First-principles data

| Compound | Symmetry | System | experiment | Functional | Calculated electronic band gap [eV] |
|---|---|---|---|---|---|
| HfZrNbN₃ | Imm2, #44 | - | - | revPBE | 0.0 |
| TiSi₂O₆ | C222, #21 | - | - | HSE06 | 5.8 |
| ScYO₃ | P3m1, #156 | - | ScYO3 (amorphous): band gap 6.0 eV (film) | GW (G₀W₀@PBE) | 5.5 |
| thortveitite-type In2Ge2O7 | C2/m | +3% biaxial strain in the (001) plane | unstrained In2Ge2O7 (C2/m): band gap 4.43 eV | HSE06@PBE | 3.5 |
| InGaSe₂ | R3m, #160 | - | - | HSE06@PBE | 1.0 |
| Ba2SrTi3O9 | Cmmm | -2.4% uniaxial strain along [010] | - | r2SCAN | 2.1 |
| CSi₂ | P3m1, #156 | - | - | PBE | 0.0 |
| Ga₆PAs₅ | P3m1, #156 | +2.4% (101̄0) biaxial strain, out-of-plane dimension fixed | - | PBE0@PBE | 1.5 |
| V₂MnCoAs₂ | R3m, #160 | (112̄0) biaxial strain, ε = -3% | - | HSEsol | 1.0 |
| TiO2-II | Pbcn | +1.5% biaxial strain in the (100) plane, other dimensions held | TiO2 (Pbcn): band gap 3.18 eV (powder, nanostructure, valence-loss EELS and UV-VIS diffuse reflectance) | GFN1-xTB (tight binding) | 2.0 |
| Fe5Co6Pt2Ni | P4mm | - | - | PBEsol | 0.0 |
| Li₂TaSbO₆ | R3, #146 | - | - | PBEsol | 3.1 |
| beta-silicon carbide | - | - | band gap 2.39 eV (3C) | PBE0@PBE | 2.9 |
| YAgOTe | R3m | - | - | PBE | 0.0 |
| Bi₃SbSe₂Te₄ | - | sheet, biaxial in-plane strain ε = -0.75% | - | PBE0@PBE | 2.1 |
| W₄N₃ | I4/mmm, #139 | under an applied pressure of 8 GPa | - | revTPSS | 0.0 |
| GeSi9 | I-4m2 | +1.6% uniaxial strain along [100] | - | PBE0 | 1.6 |
| Ag₂TaSbO₆ | R3̄, #148 | - | - | HSE06@PBE | 3.4 |
| TiMo3N4 | P2/m | +1.6% biaxial strain in the (001) plane | - | r²SCAN+rVV10 | 0.0 |
| La₂PtIn₅Ga₅ | I4̄m2, #119 | - | - | WC | 0.0 |
| WO₃ (tungsten trioxide) | P4/nmm, #129 | - | WO3 (P21/c): band gap 2.8 eV (approximate) | HSE06@PBE | 2.2 |
| NbW₂ | Fmmm, #69 | - | - | PW91 | 0.0 |
| InSe | P63/mmc | on the lattice of InTe | unstrained InSe (γ, R3m): band gap 1.29 eV | PBE | 0.0 |
| Cd₂SSe | P3m1, #156 | (0001) biaxial strain, ε = -1.5% | - | LAK | 1.6 |
| MnCoNi2 | Pmmm | - | - | revPBE | 0.0 |
| w-boron nitride | - | +1.5% (101̄0) biaxial strain, out-of-plane dimension fixed | unstrained BN (hexagonal, P63/mmc): band gap 5.9 eV | HSE06+D3(BJ) | 6.5 |
| ScAlO₃ (scandium aluminate) | R32, #155 | (112̄0) biaxial strain, ε = +1.5% | - | HSE06 | 6.3 |
| MgScInC | P6̄m2, #187 | - | - | rev-vdW-DF2 | 0.0 |
| Ta₃VO₁₀ | Pm, #6 | +2% axial strain in the [100] direction | - | GLLB-SC | 2.9 |
| Ti₂SSe₃ | - | sheet, +1.5% in-plane uniaxial strain perpendicular to the shortest lattice vector, other dimensions fixed | - | PBEsol | 0.0 |
| YGaN₂ | P4̄m2, #115 | lattice fixed to that of ScGaN₂ | - | PBEsol | 0.5 |
| ZrO₂ (zirconia) | Pbcn, #60 | - | ZrO2 (P21/c): band gap 5.5 eV | PBE | 4.3 |